Formula & Symmetry & System & Method & Remark & Result & measured \\
\hline
AgHf & #11 & - & r²SCAN & - & mean distance from the Ag site to its 9 nearest neighbours 2.929 Å & - \\
AlB$_{2}$InN$_{4}$ & #6 & - & SevenNet-0 (machine-learned potential) & - & volume 9.2 Å³ per atom & - \\
Ag$_{4}$As$_{3}$Ba$_{2}$Ca$_{2}$P & #8 & - & r²SCAN & - & mean distance from As to its 3 nearest neighbours 2.628 Å; mean distance from P to its 3 nearest neighbours 2.563 Å & - \\
Fr$_{2}$H$_{4}$Mg & #139 & - & AM05+SOC & - & calculated smallest direct gap 2.765 eV & - \\
IrPtW$_{2}$ & #25 & - & OFR2 & - & volume 14.9 Å³ per atom & - \\
CMo$_{2}$N$_{2}$Nb$_{2}$ & #44 & - & optB86b-vdW & - & density of states within about 0.2 eV of the Fermi level 0.452 states/eV per atom & - \\
In2AlP2Sb & P3m1 & - & MS-B86bl & - & density of states within about 0.2 eV of the Fermi level 0.030 states/eV per atom & - \\
CrCuGa$_{2}$Rh$_{4}$ & #123 & - & GGA-PBEsol & - & volume 13.1 Å³ per atom & - \\
BaScSe$_{2}$ & #166 & - & r²SCAN & doubtful & resistivity times mean free path, ρλ (along c) 20.70 10⁻¹⁶ Ω m² & - \\
AsBi$_{3}$GaIn$_{3}$ & #160 & - & DFT-LDA & - & formation energy -0.01 eV per atom & - \\
monoclinic O$_{3}$W & #14 & -3% axial strain in the [100] direction & r²SCAN & - & volume 13.1 Å³ per atom & unstrained O3W (P21/c): volume = 13.24 Å³/atom (diffraction) \\
Al$_{3}$Cu$_{4}$Ti & #123 & - & HSE & - & bulk modulus 125 GPa & - \\